Simulation summary

At the GGA-PBE level, Sr2PbO4 (space group I4/mmm) (at 4 GPa) shows a unit-cell parameter a of 4.233 Å, a lattice constant c of 12.57 Å, a mean NN distance of 2.184 Å and a mean distance d$_{avg}$ of the 6 nearest atoms from the Pb site of 2.127 Å. According to GGA-PBE, Pb$_3$HfTi$_2$O$_9$ (space group P$\bar{3}$m1) has a unit-cell parameter a of 5.697 Å, a lattice constant c of 7.050 Å, a ρ of 8.714 g/cm³ and a mean NN distance of 2.112 Å. At the rev-vdW-DF2 level, NiBNP (space group P-6m2) shows a unit-cell parameter a of 3.148 Å, a lattice constant c of 6.378 Å, a ρ of 3.473 g/cm³, a mean NN distance of 1.818 Å, a shortest P–neighbor distance in the first coordination shell of 1.818 Å and a longest P bond length in the first coordination shell of 1.818 Å. According to GGA-PBEsol, ZnCdGa$_4$O$_8$ (space group F$\bar{4}$3m) (at 5 gigapascals) has a unit-cell parameter a of 8.429 Å, a ρ of 6.486 g/cm³, a mean NN distance of 1.986 Å, a shortest Zn–neighbor distance in the first coordination shell of 1.994 Å, a longest Zn bond length in the first coordination shell of 1.994 Å and a relative volume change of -2.606 %. At the PBE+D3(BJ) level, NbS$_2$ (space group P6$_3$/mmc) shows a unit-cell parameter a of 3.304 Å, a lattice constant c of 11.52 Å, a ρ of 4.787 g/cm³ and a mean NN distance of 2.466 Å. When it is measured, a = 3.32, c = 11.97 Å (2H) and the density is 4.41 g/cm³ (hexagonal). At the GGA-PBEsol level, WMoO6 (space group P21/m) (-1% biaxial strain in the (001) plane) shows a unit-cell parameter a of 3.924 Å, a unit-cell parameter b of 5.249 Å, a lattice constant c of 10.70 Å, a ρ of 5.663 g/cm³, a mean NN distance of 1.818 Å and a shortest O–neighbor distance in the first coordination shell of 1.719 Å. At the GGA-PBE level, ScZr$_4$Ni$_5$Sn$_5$ (space group R3m) shows a unit-cell parameter a of 4.350 Å and a lattice constant c of 53.28 Å. According to GGA-PBEsol, SnSi3O8 (space group C2/m) (at 6 GPa) has a unit-cell parameter a of 8.493 Å, a unit-cell parameter b of 5.656 Å, a lattice constant c of 4.325 Å, a ρ of 5.292 g/cm³, a mean NN distance of 1.797 Å and a shortest Sn–neighbor distance in the first coordination shell of 1.997 Å. According to GGA-PBE, Zr$_3$CoAl$_2$B (space group Fd$\bar{3}$m) has a unit-cell parameter a of 12.29 Å. At the GGA-PBE level, Pb$_2$SnSe$_3$ (space group P$\bar{3}$m1) (at 2 gigapascals) shows a unit-cell parameter a of 4.303 Å, a lattice constant c of 10.55 Å, a ρ of 7.560 g/cm³ and a mean NN distance of 3.032 Å. According to GGA-PBE, SnSi$_3$C$_2$Ge$_2$ (space group P3m1) has a unit-cell parameter a of 3.182 Å, a lattice constant c of 14.78 Å, a ρ of 4.771 g/cm³ and a mean NN distance of 2.185 Å. At the LDA level, eta2-AlCu (space group C2/m) (+1.2% uniaxial strain along [001]) shows a unit-cell parameter a of 11.84 Å, a unit-cell parameter b of 4.005 Å, a lattice constant c of 6.848 Å, a ρ of 5.668 g/cm³, a mean NN distance of 2.424 Å and a shortest Cu–neighbor distance in the first coordination shell of 2.348 Å. In the lab, unstrained AlCu (η, C2/m) shows a density of 5.31 g/cm³. According to GGA-PBEsol, Mg2CdZnO4 (space group P3m1) has a unit-cell parameter a of 3.323 Å, a lattice constant c of 10.75 Å, a ρ of 4.690 g/cm³, a mean NN distance of 1.992 Å, a shortest O–neighbor distance in the first coordination shell of 1.956 Å and a longest O bond length in the first coordination shell of 2.204 Å. At the GGA-PBE level, Ba$_3$GaPO$_7$ (space group P6$_3$mc) shows a unit-cell parameter a of 5.969 Å, a lattice constant c of 14.38 Å, a ρ of 4.676 g/cm³ and a mean NN distance of 1.889 Å. According to GGA-PBEsol, In2GaAlO6 (space group R3) (+0.75% biaxial strain in the (11-20) plane) has a unit-cell parameter a of 5.232 Å, a lattice constant c of 13.69 Å, a ρ of 6.526 g/cm³, a mean NN distance of 1.960 Å, a shortest Al–neighbor distance in the first coordination shell of 1.890 Å and a longest Al bond length in the first coordination shell of 2.011 Å. According to rev-vdW-DF2, FeNbSe$_4$ (space group P$\bar{6}$m2) (+1.2% (0001) biaxial strain) has a unit-cell parameter a of 3.432 Å, a lattice constant c of 12.15 Å, a ρ of 6.225 g/cm³, a mean NN distance of 2.519 Å, a shortest Fe–neighbor distance in the first coordination shell of 2.436 Å and a longest Fe bond length in the first coordination shell of 2.436 Å. At the GGA-PBEsol level, HoRu2Sn2 (space group I4/mmm) shows a unit-cell parameter a of 4.470 Å, a lattice constant c of 10.56 Å, a ρ of 9.510 g/cm³ and a mean NN distance of 2.738 Å. At the GGA-PBE level, In$_4$GaAlP$_6$ (space group Pm) (+3% strain applied along the [100] axis) shows a unit-cell parameter a of 7.327 Å, a unit-cell parameter b of 4.064 Å, a lattice constant c of 10.00 Å, a ρ of 4.138 g/cm³, a mean NN distance of 2.476 Å and a shortest P–neighbor distance in the first coordination shell of 2.399 Å. At the GGA-PBEsol level, Li$_2$Co$_3$TaO$_8$ (space group R$\bar{3}$m) (+2% strain applied along the [0001] axis) shows a unit-cell parameter a of 5.742 Å, a lattice constant c of 14.15 Å, a ρ of 6.162 g/cm³, a mean NN distance of 1.909 Å, a shortest O–neighbor distance in the first coordination shell of 1.901 Å and a longest O bond length in the first coordination shell of 2.032 Å. According to PBE+D3(BJ), As$_2$Se$_3$ (space group C2/m) (-2% (100) biaxial strain) has a unit-cell parameter a of 13.41 Å, a unit-cell parameter b of 3.673 Å, a lattice constant c of 9.095 Å, a ρ of 5.757 g/cm³, a mean NN distance of 2.530 Å and a shortest Se–neighbor distance in the first coordination shell of 2.462 Å. Experiment gives As2Se3 (C2/m) a = 13.37, b = 3.73, c = 9.31 Å (powder, diffraction, on the paper's own axes). Experiment gives unstrained As2Se3 (monoclinic, P21/c) a density of 4.85 g/cm³ (single crystal, 293 K). According to GGA-PBE, LaCrGe$_3$ (space group P6$_3$/mmc) (+1.5% strain applied along the [11$\bar{2}$0] axis) has a unit-cell parameter a of 6.219 Å, a lattice constant c of 5.739 Å, a ρ of 7.001 g/cm³, a mean NN distance of 2.638 Å, a shortest Cr–neighbor distance in the first coordination shell of 2.509 Å and a longest Cr bond length in the first coordination shell of 2.525 Å. In the lab, unstrained LaCrGe3 (P63/mmc) shows a = 6.198, c = 5.765 Å (polycrystal, 295 K, powder X-ray diffraction). According to GGA-PBE, a two-dimensional structure of WHfTe$_4$ has a unit-cell parameter a of 3.698 Å, a unit-cell parameter b of 6.425 Å, a mean NN distance of 2.791 Å, a thickness between the outermost atoms of 3.874 Å, a shortest W–neighbor distance in the first coordination shell of 2.771 Å and a longest W bond length in the first coordination shell of 2.793 Å. According to GGA-PBEsol, Na$_2$SeO$_3$ (space group P321) (+0.75% (0001) biaxial strain) has a unit-cell parameter a of 5.634 Å, a lattice constant c of 6.299 Å, a ρ of 3.317 g/cm³, a mean NN distance of 1.953 Å, a shortest Na–neighbor distance in the first coordination shell of 2.382 Å and a longest Na bond length in the first coordination shell of 2.499 Å. In experiments on unstrained Na2SeO3 (monoclinic, P21/c), the density is 3.4 g/cm³. At the GGA-PBEsol level, AlCu2InO4 (space group P-3m1) (-2.4% biaxial strain in the (0001) plane) shows a unit-cell parameter a of 2.994 Å, a lattice constant c of 11.72 Å, a ρ of 6.078 g/cm³, a mean NN distance of 1.899 Å, a longest Cu bond length in the first coordination shell of 1.859 Å and a (0001) out-of-plane strain of 1.186 %. At the GGA-PBE level, A15 Ti$_3$Ir (space group Pm$\bar{3}$n) shows a unit-cell parameter a of 5.016 Å, a ρ of 8.837 g/cm³ and a mean NN distance of 2.582 Å. When Ti3Ir (Pm-3n) is measured, a = 5.002 Å (diffraction). At the GGA-PBEsol level, CuAu-ordered AgInSe$_2$ (space group P$\bar{4}$m2) (+3% (110) biaxial strain) shows a unit-cell parameter a of 4.174 Å, a lattice constant c of 6.335 Å, a ρ of 5.744 g/cm³, a mean NN distance of 2.619 Å, a shortest Se–neighbor distance in the first coordination shell of 2.617 Å and a longest Se bond length in the first coordination shell of 2.622 Å. Measurements on unstrained AgInSe2 (chalcopyrite, I-42d) find a density of 5.81 g/cm³ (X-ray). According to GGA-PBEsol, La$_2$YScO$_6$ (space group Amm2) has a unit-cell parameter a of 3.749 Å, a unit-cell parameter b of 9.273 Å, a lattice constant c of 8.484 Å, a ρ of 5.716 g/cm³, a mean NN distance of 2.194 Å and a shortest La–neighbor distance in the first coordination shell of 2.362 Å. At the r²SCAN level, GeSi3O8 (space group Fmm2) (at 3 GPa) shows a unit-cell parameter a of 5.299 Å, a unit-cell parameter b of 12.61 Å, a lattice constant c of 12.86 Å, a ρ of 2.202 g/cm³, a mean NN distance of 1.603 Å and a shortest Si–neighbor distance in the first coordination shell of 1.584 Å. According to GGA-PBEsol, Mo$_3$Cr$_3$Si$_2$ (space group R32) (-3% strain applied along the [0001] axis) has a unit-cell parameter a of 6.686 Å, a lattice constant c of 7.863 Å, a ρ of 8.182 g/cm³, a mean NN distance of 2.382 Å, a shortest Cr–neighbor distance in the first coordination shell of 2.333 Å and a longest Cr bond length in the first coordination shell of 2.913 Å. According to GGA-PBE, beta-cristobalite SiO$_2$ (space group I$\bar{4}$2d) (+0.5% (001) biaxial strain) has a unit-cell parameter a of 5.067 Å, a lattice constant c of 7.368 Å, a ρ of 2.110 g/cm³, a mean NN distance of 1.626 Å, a shortest Si–neighbor distance in the first coordination shell of 1.626 Å and a longest Si bond length in the first coordination shell of 1.626 Å. Measurements on unstrained SiO2 (low-tridymite) find a density of 2.26 g/cm³ (298 K). Measurements on unstrained SiO2 (β-cristobalite, I-42d) find a = 5.07, c = 7.17 Å. According to GGA-PBE, Fe3AgB2 (space group P6422) has a unit-cell parameter a of 4.982 Å and a lattice constant c of 8.846 Å. At the rVV10 level, AlB$_2$N$_3$ (space group R32) (at 1 gigapascals) shows a unit-cell parameter a of 4.709 Å, a lattice constant c of 19.03 Å, a ρ of 2.471 g/cm³, a mean NN distance of 1.534 Å, a shortest N–neighbor distance in the first coordination shell of 1.394 Å and a longest N bond length in the first coordination shell of 1.571 Å.